| compound | symmetry | case | method | remark | result | measured |
|---|---|---|---|---|---|---|
| Sr3Cd4Si2 | C2/m | - | PET-MAD-S 1.6 (machine-learned potential) | - | volume 27.5 Å^3/atom | - |
| rhombohedral aluminum carbide | - | - | r²SCAN | - | volume 11.4 Å^3/atom | volume 11.42 Å³/atom (diffraction) |
| C7H6Cl4N2O2 | Cc | at 2 GPa | HSE06+D3 | doubtful: two programs disagree under rVV10 | hole effective mass (harmonic mean over directions) 4.612 m_e | - |
| intermetallic Pt7Ni4 | P-1 | - | PBEsol+DMFT | - | max. long-lived d moment (PM state) 0.434 μB; largest unscreened (instantaneous) d-shell local moment 1.062 μB; mass enhancement factor 1.677 | - |
| Pt4GeTe5 | R-3m | +1.2% biaxial strain in the (11-20) plane | HISS | - | DOS near EF (about ±0.2 eV) 0.383 states/eV per atom | - |
| lutetium iron silicide (LuFeSi) | P4/nmm | - | GAM | - | volume 16.3 Å^3/atom | - |
| Au2AgSn | P4/mmm | - | GGA-PBEsol | - | C13 103.1 GPa; C33 170.5 GPa; C44 34.07 GPa; VRH Poisson's ratio 0.404 | - |
| CaTeSe2 | P4mm | cell parameters taken from BaTeSe2 | GGA-PBEsol | - | C11 76.00 GPa; C12 42.70 GPa; C13 -18.83 GPa; C33 2.59 GPa; C44 -13.87 GPa | - |
| Fe2CoPdNi4 | P4/mmm | - | LDA | without LO-TO splitting | highest optical phonon frequency at Γ 282 cm⁻¹ | - |
| bismuth selenochloride | P21/m | - | HSE06+D3 | - | volume 30.7 Å^3/atom | - |
| iridium cobalt platinum silicide (Ir2CoPtSi2) | P3m1 | - | PET-OMat-S (machine-learned potential) | - | formation energy per atom -0.40 eV per atom | - |
| intermetallic YTiNi | Pnma | - | SevenNet-l3i5 (machine-learned potential) | doubtful: it relaxed to a cell whose proportions differ from the given one's by over 8% | bulk modulus 93 GPa | - |